formula & symmetry & case & expt. & theory & remark & result \\
\hline
B1 hafnium(III) nitride & - & uniaxial strain ∥ [001]: +2% & - & r²SCAN & - & (ρλ)_ab 6.529 10⁻¹⁶ Ω m²; product of resistivity and electron mean free path along the c direction 6.952 10⁻¹⁶ Ω m²; elastic strain energy 7.459 meV atom⁻¹; uniaxial normal stress (compression negative) 10.11 GPa \\
hexagonal TaVCP & #187 & - & - & r²SCAN & - & heat of formation -0.08 eV atom⁻¹ \\
tetragonal W$_3$Re intermetallic & #131 & - & - & MACE-MPA-0 (machine-learned potential) & - & G$_{Hill}$ 95.96 GPa; Hill-averaged Young's modulus 262.2 GPa; C$_{11}$ 487.5 GPa; C$_{12}$ 202.7 GPa; C$_{13}$ 246.3 GPa; C$_{33}$ 610.8 GPa \\
tetragonal AlCoCu$_2$ intermetallic & #99 & - & - & MACE-MPA-0 (machine-learned potential) & - & heat of formation -0.15 eV atom⁻¹ \\
rutile tin(IV) oxide & - & (001) in-plane biaxial strain of -2.4%, no out-of-plane cell relaxation & - & PBEsol & - & hole effective mass m$_h$* harmonically averaged over directions 1.352 mₑ; elastic strain energy 19.14 meV atom⁻¹; half-trace of the in-plane stress tensor (compression negative) -10.79 GPa \\
hexagonal ZrMoNb$_2$N$_4$ (zirconium molybdenum niobium nitride) & #187 & - & - & rev-vdW-DF2 & doubtful: it includes the strain energy of another functional's geometry & heat of formation -1.18 eV atom⁻¹ \\
cubic Na$_3$VSe$_4$ (sodium vanadium selenide) & #217 & - & - & r²SCAN & - & mass density 3.666 g cm⁻³; ⟨d$_{NN}$⟩ 2.557 Å; lattice constant a 7.336 Å; mean Na-site bond distance (CN = 4) 3.000 Å \\
InCl & Fm-3m & - & - & WC & - & m$_e$* 0.25 mₑ \\
zinc-blende aluminium antimonide & - & uniaxial strain ∥ [110]: +1.5% & unstrained AlSb (F-43m): band gap = 1.68 eV (27 K) & HSEsol & - & calculated bandgap 1.65 eV \\
tetragonal BiScInN$_3$ (bismuth scandium indium nitride) & #107 & - & - & PET-MAD-S 1.6 (machine-learned potential) & - & bulk modulus B 125 GPa \\
tetragonal GeSi$_3$ & #115 & - & - & PET-OMat-S (machine-learned potential) & - & volume per atom 21.1 Å³/atom \\
VWSi4 & Cmmm & - & - & PET-OMat-S (machine-learned potential) & - & bulk modulus B 190 GPa \\